Simulation summary

- ω-Ta in P6/mmm: EAM (force field) volume 17.4 Å³ per atom [experiment: Ta (P-421m): volume = 18.44 Å³/atom (295 K, diffraction)]
- half-Heusler NiTiSi: PW91 harmonic mean of the directional hole effective masses 1.146 m₀
- CoNi3Si4 in R3, +1% uniaxial strain along [0001]: DFT (PBEsol) lattice parameter along the a axis 6.271 Å, c 7.723 Å, mass per unit volume 6.579 g/cc, mean nearest-neighbour (NN) spacing 2.332 Å, distance from cobalt to the closest atom in its first coordination shell 2.316 Å, distance from Co to its farthest first-shell neighbor 2.404 Å
- cubic BaZrO3 in Pm-3m, +2.4% uniaxial strain along [111]: HSE06@PBE calculated band-gap energy 4.90 eV [experiment: unstrained BaZrO3 (Pm-3m): band gap = 4.93 eV (powder, diffuse reflectance)]
- NbLi2Se2 in No. 115, +0.8% biaxial strain in the (001) plane: BLYP density of states N(E) averaged over approximately EF ± 0.2 eV 0.906 states/eV per atom, strain energy per atom 0.465 meV per atom, half-trace of the in-plane stress tensor (compression negative) 0.438 GPa
- Os2Sc2O7 in No. 227: DFT (PBEsol) density of states N(E) averaged over approximately EF ± 0.4 eV 0.620 states/eV per atom, spin polarisation of the electronic states near the Fermi level -13.23 %, maximum site-projected spin moment 0.460 μ_B
- ordered TaAs0.5P0.5 in No. 44: DFT (PBE) formation energy from the elements -0.74 eV per atom
- Pt3As2Se2 in No. 199: MACE-MPA-0 (machine-learned potential) lowest zone-centre optic mode frequency (negative when imaginary) -26.46 1/cm
- TiTaNbIr9 in P4mm: DFT (PBE) mass per unit volume 19.04 g/cc, mean nearest-neighbour (NN) spacing 2.754 Å, lattice parameter along the a axis 3.908 Å, c 11.71 Å, average of the 12 shortest interatomic distances from the Ir site 2.763 Å
- Ag3SnP7 in P21/m, +3% biaxial strain in the (001) plane, other dimensions held: DFT (r2SCAN) (remark: doubtful: the k-points may have missed a band edge, or a crossing of bands) CBM effective mass 0.36 m₀
- CrSe2 in No. 205: r2SCAN+rVV10 magnetic moment per atom 0.72 Bohr magnetons per atom
- TlV4O8 in No. 1: PBE+U volume 12.1 Å³ per atom
- cubic Bi2Pt: DFT (PBEsol) volume 25.3 Å³ per atom [experiment: volume = 25.08 Å³/atom (diffraction)]
- YSc2N3 in P-3m1: DFT (PBE) volume 12.6 Å³ per atom
- InCoRuTa in No. 99: DFT (PBE) mass per unit volume 12.02 g/cc, mean nearest-neighbour (NN) spacing 2.676 Å, lattice parameter along the a axis 3.162 Å, c 6.296 Å, average of the 14 shortest interatomic distances from the In site 2.967 Å
- SnCuCsN2 in No. 115: DFT (PBEsol) volume 19.6 Å³ per atom
- ordered Sn0.25Ge0.75Se in No. 6: DFT-LDA volume 22.8 Å³ per atom
- Al2CuCo in No. 67, +3% biaxial strain in the (001) plane, other dimensions held: DFT (PBE) (remark: doubtful) strain energy per atom 22.80 meV per atom, half-trace of the in-plane stress tensor (compression negative) 9.696 GPa
- cubic perovskite CdCsF3, -1% biaxial strain in the (001) plane: DFT-LDA calculated band-gap energy 2.94 eV
- ordered Rb0.5Li0.5TaO3 in No. 25: DFT (PBEsol) (remark: doubtful) harmonic mean of the directional hole effective masses 1.706 m₀
- Nb5MoC3As3 in P3m1: DFT (r2SCAN) mass per unit volume 8.031 g/cc, mean nearest-neighbour (NN) spacing 2.334 Å, lattice parameter along the a axis 3.203 Å, c 19.12 Å, average of the 6 shortest interatomic distances from the As site 2.685 Å
- B3AlN2As2 in No. 156: DFT (PBEsol) volume 11.1 Å³ per atom
- ZrSiC2 in No. 156: DFT-LDA (remark: doubtful: the cell is unstable against strain in DFT) elastic stiffness coefficient c11 297.1 GPa, elastic stiffness coefficient c12 103.7 GPa, elastic stiffness coefficient c13 110.9 GPa, elastic stiffness coefficient c33 354.5 GPa, elastic stiffness coefficient c44 -15.01 GPa
- Al6Ni4HfBa in No. 191, -2% uniaxial strain along [1-100]: DFT (PBEsol) density of states N(E) averaged over approximately EF ± 0.4 eV 0.568 states/eV per atom, strain energy per atom 1.977 meV per atom, stress along the uniaxial loading direction (positive for tension) -2.537 GPa
- CrLiGe3O8 in No. 7: DFT (r2SCAN) maximum site-projected spin moment 2.830 μ_B
- ordered CaTi0.5Zr0.5O3 in No. 123: SevenNet-l3i5 (machine-learned potential) formation energy from the elements -3.05 eV per atom
- ordered Mg0.25Cd0.5Zn0.25O in No. 6, +3% uniaxial strain along [001], other dimensions held: DFT (PBEsol) CBM effective mass 0.13 m₀
- Al2Ga3InN6 in No. 8: DFT (PBE) calculated lowest direct bandgap 1.665 eV
- ilmenite-type SnZnO3 in No. 148, +2% biaxial strain in the (0001) plane: PET-OMat-S (machine-learned potential) strain energy per atom 9.203 meV per atom, half-trace of the in-plane stress tensor (compression negative) 6.162 GPa
- ordered Zr0.5Ti0.5TaSi in No. 38, at 12 GPa: SCAN density of states N(E) averaged over approximately EF ± 0.2 eV 0.726 states/eV per atom
- MnCo3 in Pm-3m: DFT (PBEsol) (remark: doubtful) mass per unit volume 9.695 g/cc, mean nearest-neighbour (NN) spacing 2.412 Å, lattice parameter along the a axis 3.411 Å, average of the 12 shortest interatomic distances from the Co site 2.412 Å
- ordered Ge0.25Si0.75O2 in No. 71, -3% uniaxial strain along [010]: rigid-ion Morse (force field) strain energy per atom 9.423 meV per atom, stress along the uniaxial loading direction (positive for tension) -12.06 GPa